Computed values

crystal & space group & system & functional & remark & result & expt. \\
\hline
Pd3PtSe4S4 & P-1 & +3% biaxial strain in the (001) plane & DFT (PBEsol) & - & mean atomic volume 19.6 Å3/atom & - \\
TiRu3O8 & Immm & +1.6% biaxial strain in the (001) plane & DFT (PBE) & - & electronic density of states near the Fermi level (within about 0.4 eV) 0.676 states/eV per atom; elastic strain energy 8.483 meV atom⁻¹; mean biaxial stress (tension positive) 7.942 GPa & - \\
CsPbBr2I & P4/mmm & -0.8% biaxial strain in the (100) plane & PET-OMat-S (machine-learned potential) & without LO-TO splitting & highest Γ-point phonon frequency 80 1/cm & - \\
Sb2Ge2Se2S3 & P3m1 & - & rev-vdW-DF2 & doubtful: the result may have an error that comes from the set-up or the analysis & mean distance between the Sb site and its first-shell neighbors 2.795 Å & - \\
YLuB4C4 & P4/m & - & DFT (r2SCAN) & - & calculated electronic band gap 0.00 eV & - \\
ReSTe & F-43m & - & SevenNet-0 (machine-learned potential) & - & mean atomic volume 22.8 Å3/atom & volume = 21.19 Å³/atom (diffraction) \\
PbIn2O4 & Ama2 & +2.25% shear strain between [001] and [010] & WC & - & calculated minimum direct energy gap 2.507 eV & - \\
ordered CdS0.5Te0.5 & P3m1 & +1% uniaxial strain along [11-20], other dimensions held & hybrid DFT (HSE06) & - & calculated minimum direct energy gap 0.856 eV & - \\